We ran GGA-PBEsol on sillimanite (Al2SiO5) in Pnma (-1.5% biaxial strain in the (100) plane) and found that its longest O–neighbour distance in the first coordination sphere is 1.958 Å and its strain along the (100) plane normal is 1.566 %.
We ran r2SCAN meta-GGA on La$_2$AgZnSb$_4$ in No. 115 and found that its lattice constant a is 4.438 Å, its unit-cell edge length c is 10.83 Å, its ρ is 7.298 g cm⁻³, its average distance from each atom to its closest neighbor is 3.038 Å, its shortest La nearest-neighbour distance is 3.343 Å and its longest La–neighbour distance in the first coordination sphere is 3.665 Å.
We ran r2SCAN meta-GGA on In$_3$Sc$_2$AlN$_6$ in No. 157 (remark: doubtful: it includes the strain energy of another functional's geometry) and found that its formation enthalpy is -0.93 eV/atom.
When YSc$_2$In$_2$N$_5$ in No. 8 (ε$_{biax}$ = -1% in the (001) plane) is calculated with MACE-MPA-0 (machine-learned potential), the V/N is 12.6 Å3/atom.
When TiHf2Si6 in C222 is calculated with DFT-LDA, the formation enthalpy is -0.61 eV/atom.
When Zn$_3$SeTe$_2$ in No. 156 is calculated with GGA-PBE, the lowest q = 0 optical phonon frequency ν$_{opt}$ (minus sign if imaginary) is 38.89 cm^-1.
When Sn$_4$S$_2$SeTe in No. 6 (ε$_{biax}$ = -1.5% in the (001) plane) is calculated with HSE06@PBE, the calculated band gap is 0.48 eV.
When germanium oxide in No. 194 is calculated with GGA-PBEsol, the formation enthalpy is -1.57 eV/atom. When GeO2 (phase not stated) is measured, the formation enthalpy is -551 kJ/mol (298 K).
We ran GGA-PBE on NiAs-type chromium monoantimonide (spin polarisation off) and found that its V/N is 18.6 Å3/atom. Measurements on CrSb (P63/mmc) find a volume of 19.88 Å³/atom (diffraction).
We ran GGA-PBEsol on rhombohedral Sb in R-3m (+4.5% shear strain between [0001] and [1-100]) and found that its lowest q = 0 optical phonon frequency ν$_{opt}$ (minus sign if imaginary) is 73.67 cm^-1.
We ran PET-OMAD-S (machine-learned potential) on Sr$_2$BiNbO$_6$ in No. 123 (under 20 GPa) and found that its V/N is 13.1 Å3/atom.
We ran DFT-LDA on FeCoNi in No. 156 (under biaxial strain of +1.5% in the (0001) plane, other dimensions fixed) and found that its N(E) within ~0.2 eV of E$_F$ is 1.304 states/eV per atom, its Fermi velocity averaged over the Fermi surface is 2.312 10⁵ m/s, its spin polarization near the Fermi level is -71.82 % and its max. atomic spin moment m$_s$ is 2.527 μB.
We ran rSCAN on ReW3S4Se4 in P3m1, #156 (at 4 GPa) and found that its calculated band gap is 0.00 eV.
We ran GGA-PBE on Sc$_2$Ge$_2$Te$_5$ in No. 164 (under 4 GPa) (remark: doubtful: the gap is so narrow that the bands may be inverted) and found that its effective mass of electrons is 0.41 mₑ.
We ran GGA-PBE on V3Ga in P63/mmc and found that its lattice constant a is 5.414 Å, its unit-cell edge length c is 4.407 Å, its ρ is 6.606 g cm⁻³, its average distance from each atom to its closest neighbor is 2.638 Å and its minimum pair distance r$_{min}$ around Ga sites is 2.708 Å. Experiment gives V3Ga (A15 (Cr3Si type), Pm-3n) a density of 6.6 g/cm³.
We ran revTPSS on scandium orthoniobate in No. 115 and found that its V/N is 10.7 Å3/atom.
When Ir$_2$Ni$_2$GeSi$_3$ in No. 6 is calculated with PET-OMat-S (machine-learned potential), the V/N is 13.9 Å3/atom.
We ran PW91 on NiAs-type MoN in P63/mmc (+4.5% shear strain between [0001] and [11-20]) and found that its N(E) within ~0.2 eV of E$_F$ is 0.494 states/eV per atom, its Fermi velocity averaged over the Fermi surface is 6.526 10⁵ m/s, its elastic strain energy is 16.77 meV per atom and its shear stress τ is 11.78 GPa.
When magnesium silicon nitride in No. 156 (ε$_{biax}$ = +0.5% in the (0001) plane) is calculated with GGA-PBE, the V/N is 11.2 Å3/atom.
When a 2D sheet of bismuth tellurium iodide (-1% in-plane biaxial strain) is calculated with BLYP (remark: doubtful), the conduction band minimum below the vacuum level is 4.29 eV.
When CdZnO$_2$ in No. 26 (+1% uniaxial deformation along [001]) is calculated with RPBE, the calculated band gap is 0.16 eV.
When ZnHgS$_2$ in No. 123 is calculated with GGA-PBEsol, the B$_0$ is 90 GPa.
When Na4PtPd in R-3m is calculated with GGA-PBEsol (remark: doubtful), the isotropic shear modulus μ (Hill approximation) is 9.10 GPa, the aggregate Young's modulus Y (VRH) is 24.04 GPa, the elastic stiffness c11 is 34.09 GPa, the elastic stiffness c12 is 15.56 GPa, the elastic stiffness c13 is 17.48 GPa and the elastic stiffness c33 is 32.63 GPa.
When GeSi$_5$C$_5$Sn in No. 8 is calculated with GGA-PBE (remark: doubtful: it includes the strain energy of another functional's geometry), the formation enthalpy is 0.27 eV/atom.
When In$_2$PSb in No. 166 is calculated with GGA-PBEsol (remark: doubtful), the Fermi velocity averaged over the Fermi surface is 10.12 10⁵ m/s.
When Ga$_6$AlN$_7$ in No. 12 (ε$_{biax}$ = +0.5% in the (100) plane) is calculated with HSE06@PBE, the calculated band gap is 1.75 eV.
We ran MACE-MPA-0+D3(BJ) (machine-learned potential) on La$_4$Y$_2$O$_9$ in No. 12 and found that its V/N is 15.3 Å3/atom.
When cubic zinc(II) sulfide (under biaxial strain of -3.6% in the (001) plane, other dimensions fixed) is calculated with DFT-LDA, the lowest q = 0 optical phonon frequency ν$_{opt}$ (minus sign if imaginary) is 331.0 cm^-1.
We ran DFT-LDA on RbKS$_3$ in No. 36 and found that its calculated direct gap E$_g$,dir is 1.253 eV.
When TiIr$_3$O$_8$ in No. 10 (uniaxially strained by +3% along [001], zero transverse strain) is calculated with DFT-LDA, the N(E) within ~0.4 eV of E$_F$ is 0.412 states/eV per atom, the elastic strain energy is 9.125 meV per atom and the uniaxial normal stress (compression negative) is 9.749 GPa.
We ran GFN1-xTB (tight binding) on B$_2$NP in No. 160 and found that its effective mass of electrons is 0.70 mₑ.
When hexagonal-diamond Ge in P63/mmc (+3.6% biaxial strain in the (0001) plane) is calculated with rev-vdW-DF2 (remark: without LO-TO splitting), the highest Γ-point phonon frequency is 269 cm^-1. Experiment gives unstrained Ge (4-layer polytype, P63/mmc) a highest zone-centre phonon of 299 cm⁻¹ (powder, Raman).